DFT results

## WRu3 (P-6m2)
DFT-r2SCAN results
enthalpy of formation: 0.08 eV atom⁻¹

## K2CaZr(C2O4)4·8H2O (No. 82)
DFT-r2SCAN results
enthalpy of formation: -1.45 eV atom⁻¹

## YbFeO3 (No. 161)
DFT-r2SCAN results
volume: 11.5 Å^3/atom
expt.: YbFeO3 (Pnma): volume = 11.01 Å³/atom (diffraction)

## Sr2MnCrAsO3 (No. 129)
DFT-r2SCAN results
incompressibility: 91 GPa

## YMo2N5 (No. 123)
DFT-r2SCAN results
volume: 13.9 Å^3/atom

## Ti3Mn4AlH (No. 47), double counting: fixed, bands: r2scan, kelvin: 600
r²SCAN+DMFT at 600 K with a fixed double counting, paramagnetic results
paramagnetic DMFT band gap: 0.0 eV
largest PM-state long-lived site magnetic moment along one axis calculated with DMFT: 0.67 μB
largest instantaneous local magnetic moment along one axis from DMFT: 1.99 μB

## Li8Mn3Ge4O15 (No. 8)
r²SCAN+U results
calculated minimum direct energy gap: 1.34 eV

## ZrAu2Al2 (No. 129)
DFT-r2SCAN results
calculated density: 9.87 g/cm³
decomposition energy (negative if stable): 53 meV per atom
E_coh: 4.49 eV atom⁻¹
electronic density of states at the Fermi level N(E_F): 0.37 per eV per atom

## SnOS (No. 14)
r²SCAN+rVV10 results
net magnetic moment μ: 0.00 μ_B/atom

## AgCuSF6 (No. 1)
r²SCAN+rVV10 results
net magnetic moment μ: 0.03 μ_B/atom

## BaIrTe3 (No. 14)
DFT-r2SCAN results
calculated density: 7.03 g/cm³
decomposition energy (negative if stable): 132 meV per atom
E_coh: 4.12 eV atom⁻¹
electronic density of states at the Fermi level N(E_F): 0.55 per eV per atom

## Mg3RuO5 (No. 36)
DFT-r2SCAN results
enthalpy of formation: -2.29 eV atom⁻¹

## NiVF4 (No. 65)
r²SCAN+U results
enthalpy of formation: -2.65 eV atom⁻¹

## Nb2V4O9 (No. 158)
DFT-r2SCAN results
volume: 10.8 Å^3/atom

## MoSiO5 (P4/n)
DFT-HSE06 results
calculated bandgap: 3.84 eV

## LaHfO2(AsO4) (P-1)
r²SCAN+rVV10 results
calculated density: 6.76 g/cm³
decomposition energy (negative if stable): 169 meV per atom
E_coh: 6.35 eV atom⁻¹

## Cs2LiCu3F12 (R-3m)
DFT-HSE06 results
enthalpy of formation: -2.05 eV atom⁻¹

## BaW2O7 (No. 15)
DFT-r2SCAN results
calculated bandgap: 3.27 eV

## Ba2ZnO3 (Cmcm), no spin
DFT-r2SCAN results
volume: 18.1 Å^3/atom
expt.: Ba2ZnO3 (C2/c): volume = 17.36 Å³/atom (diffraction)

## Ba4As2Te (I-42d), carriers: electrons
full matrix elements in PBEsol, on HSE06's bands results
electron mobility μ_e (full matrix elements): 40 cm²/Vs

## Mn3Zn2Ge5 (No. 143)
DFT-r2SCAN results
net magnetic moment μ: 0.88 μ_B/atom

## MgPd5P4 (No. 13)
r²SCAN+rVV10 results
calculated density: 6.97 g/cm³
decomposition energy (negative if stable): 78 meV per atom
E_coh: 4.33 eV atom⁻¹
electronic density of states at the Fermi level N(E_F): 0.17 per eV per atom

## La4Fe3Ru (No. 166)
DFT-r2SCAN results
largest atomic magnetic moment: 2.45 μB
magnetization: 0.00 T
absolute DOS spin polarization at E_F: 0.00 %
ferromagnetic stabilization energy relative to the lowest competing magnetic order: -29 meV per magnetic atom

## Zn11Fe2O14 (No. 160)
r²SCAN+U results
largest atomic magnetic moment: 4.05 μB
magnetization: 0.00 T
ferromagnetic stabilization energy relative to the lowest competing magnetic order: -141 meV per magnetic atom

## Pd8Si (I4/mmm), (301) surface
DFT-r2SCAN results
surface energy σ: 1.39 J m⁻²

## Al4Ge3 (No. 119)
DFT-r2SCAN results
enthalpy of formation: 0.07 eV atom⁻¹

## Sr2YCu2O6 (No. 139)
DFT-r2SCAN results
net magnetic moment μ: 0.00 μ_B/atom

## V4Pd (I4/m), (120) surface
r²SCAN+rVV10 results
surface energy σ: 2.94 J m⁻²

## Mo4RhB4 (No. 12)
DFT-r2SCAN results
enthalpy of formation: -0.40 eV atom⁻¹

## Bi2Cd5O8 (No. 139)
DFT-r2SCAN results
net magnetic moment μ: 0.00 μ_B/atom

## Cr2Se2S (No. 60)
r²SCAN+rVV10 results
calculated bandgap: 0.49 eV

## In2SiSe5 (P21/c)
r²SCAN+rVV10 results
calculated density: 4.84 g/cm³
decomposition energy (negative if stable): 17 meV per atom
E_coh: 3.55 eV atom⁻¹